orthorhombic ZrCaO3 (space group Pnma), vacancy on the Ca sublattice (V_{Ca}) by HSE (remark: further charges may be stable) → transition level ε(+4/+3) measured from the VBM 0.27 eV, transition level ε(+4/+3) measured down from the CBM 5.39 eV, transition level ε(+3/+2) measured from the VBM 0.66 eV, transition level ε(+3/+2) measured down from the CBM 5.00 eV, transition level ε(+2/−2) measured from the VBM 1.30 eV, transition level ε(+2/−2) measured down from the CBM 4.36 eV
Cu3Sb0.25Fe0.75S4 (space group I-42m), randomly mixed alloy by r²SCAN → ΔEf -0.39 eV per atom
monoclinic W2MnSe2S4 (space group Pc), (100)-oriented surface, top layer Se, then Mn, from the bulk band edges by r²SCAN+rVV10 → conduction band minimum below the vacuum level 4.53 eV
tetragonal V2La3N6 (space group I4/mmm), (103)-oriented surface, top layer La, then 2 N by r²SCAN → half the trace of the surface stress tensor (tensile positive) 3.2 N/m
huanzalaite (WMgO4), (110)-oriented surface, top layer O, then O, from the bulk band edges by r²SCAN → conduction band minimum below the vacuum level 4.99 eV
ferroelectric orthorhombic HfO2, La-Ta pair (La_{Hf}–Ta_{Hf}) by r²SCAN (remark: some electrons of La_Hf–Ta_Hf(-4) may be the host's own; La_Hf–Ta_Hf(-4) may not be converged) → transition level ε(−3/−4) measured from the VBM 4.68 eV
orthorhombic BaOHBr (space group Pnma), (101)-oriented surface, top layer Br, then H by r²SCAN → Br surface-atom displacement along the outward normal, referenced to the slab center -0.01 angstrom
rhombohedral CoFe3Si4 (space group R3), (01-12)-oriented surface, top layer Si, then FeSi and Co by r²SCAN → vacuum work function 5.02 eV
rhombohedral ScI3 (space group R-3), Zn at the Sc position (Zn_{Sc}) by r²SCAN+rVV10 with HSE06 band edges (remark: further charges may be stable) → number of unpaired electrons (q = 0) 1, number of unpaired electrons (q = -1) 0.00
monoclinic In3Sc2YTe6 (space group C2/m), (131)-oriented surface, top layer 2 Te, then YSc2In3Te2 by r²SCAN+rVV10 → surface energy γ 0.41 J m-2
tetragonal RhSr2O4 (space group I41/acd), (103)-oriented surface, top layer SrO (out of Sr2RhO2), then O, SrRhO (out of Sr2RhO2), O, O, Sr2RhO2, O, O, Sr2RhO2 and O by r²SCAN → half the trace of the surface stress tensor (tensile positive) 0.4 N/m
cubic spinel Al2ZnS4, vacancy on the Al sublattice (V_{Al}) by HSE (remark: further charges may be stable) → transition level ε(−1/−3) measured from the VBM 1.78 eV, transition level ε(−1/−3) measured down from the CBM 1.65 eV
trigonal Zn2Cu2Ca3As4 (space group P-3m1), vacancy on the Zn sublattice (V_{Zn}), under the most favorable growth conditions for the defect by r²SCAN with HSE06 band edges → formation energy at the VBM for charge state 0 0.12 eV, formation energy at the VBM for charge state -1 0.13 eV, formation energy at the VBM for charge state -2 0.17 eV
hexagonal FeMo4Zr9 (space group P63/mmc), Fe–Mo antisite pair, charge: 0 by r²SCAN → antisite pair formation energy (nearby sites) 1.07 eV
CdTe, diffusion of interstitial In, zinc-blende, singly positive by r²SCAN (remark: this method missed its lab check) → migration barrier in all three dimensions 0.80 eV
chalcopyrite InCuTe2 by r²SCAN+rVV10 → volume per atom 29.8 Å3/atom; vs measured: volume = 29.33 Å³/atom (diffraction)
tetragonal W5Si3, neutral vacancy on the W sublattice (V_{W}), Wyck. 4b, frac. coords. 0 0.5 0.25, W-rich environment by r²SCAN → formation energy without structural relaxation 1.50 eV, change in net magnetic moment 0.0 Bohr magnetons
orthorhombic CuGd2RbSe4 (space group Cmcm), (001)-oriented surface, top layer RbCuSe, then Se, from the bulk band edges by r²SCAN+rVV10 → ionization energy 4.11 eV
orthorhombic V3SiC (space group Pnma), (102)-oriented surface, top layer Si, then V by r²SCAN → vacuum work function 4.39 eV
In3Se2 (space group Fdd2), (010) surface, ending in In over Se by r²SCAN+rVV10 → In surface-atom displacement along the outward normal, referenced to the slab center -0.99 angstrom
tetragonal Pr2O2Te (space group I4/mmm), vacancy on the Pr sublattice (V_{Pr}) by r²SCAN with HSE06 band edges (remark: further charges may be stable; 4f levels left out) → transition level ε(−2/−3) measured from the VBM 0.57 eV, transition level ε(−2/−3) measured down from the CBM 1.79 eV
monoclinic In3BiTe6 (space group P21/m), Pb at the Bi position (Pb_{Bi}), under the most favorable growth conditions for the defect by r²SCAN+rVV10 with HSE06 band edges (remark: further charges may be stable) → formation energy at the VBM for charge state -1 0.07 eV
trigonal MoVC (space group P3m1) by r²SCAN → volume per atom 11.6 Å3/atom
BN, diffusion of interstitial Co, zinc-blende, singly positive, unpaired electrons: 2 by CCSD(T) embedded in RPA+ (remark: this method missed its lab check) → migration barrier in all three dimensions 1.56 eV
cubic V2Gd2O7 (space group Fd-3m), (331)-oriented surface, top layer GdVO4 (out of Gd3VO4), then 2 O by r²SCAN → vacuum work function 3.38 eV
tetragonal WMgSr2O6 (space group I4/m), vacancy on the O sublattice (V_{O}), 8h site at (0.22, 0.29, 0) by r²SCAN with HSE06 band edges (remark: further charges may be stable) → photoluminescence linewidth at 300 K for recombination of a valence-band hole with the defect in charge state +1 0.71 eV
O3-NaRhO2 (space group R-3m), Na vacancy, in the growth that favours it most by r²SCAN with HSE06 band edges (remark: further charges may be stable) → formation energy at the VBM for charge state -1 1.52 eV
hexagonal SnMn3 (space group P63/mmc), dilute limit of W doping by r²SCAN (remark: it replaces Mn; with a chemical potential of 0.0 eV for the replaced atom) → solution energy E_sol (elemental solute reference) 0.85 eV
Cd3ZnO4 (space group Pmn21), O vacancy, site 4b at 0.23 0.68 0.6 by DD-RSH-CAM (remark: further charges may be stable) → transition level ε(+2/0) measured from the VBM 1.77 eV, transition level ε(+2/0) measured down from the CBM 0.14 eV
Sr2IrO4 (space group I41/acd), neutral Ir vacancy, Ir-rich by r²SCAN → formation energy without structural relaxation 4.49 eV, change in net magnetic moment 3.5 Bohr magnetons
monoclinic AlCdAgTe3 (space group Cm), Si at the Al position (Si_{Al}) by r²SCAN+rVV10 with HSE06 band edges → zero-phonon line for hole capture in charge state 0 0.78 eV, relaxation energy for hole capture in charge state 0 0.37 eV, average vibrational quantum for hole capture by a center of charge 0 19 meV, lower bound on the HR factor for hole capture at charge 0 18.9, classical NMP hole-capture barrier (initial charge state 0) 0.12 eV, emission peak energy for radiative hole capture in charge state 0 0.42 eV
M-type TaLuO4, (010)-oriented surface, top layer 2 O, then Lu by r²SCAN → half the trace of the surface stress tensor (tensile positive) 1.3 N/m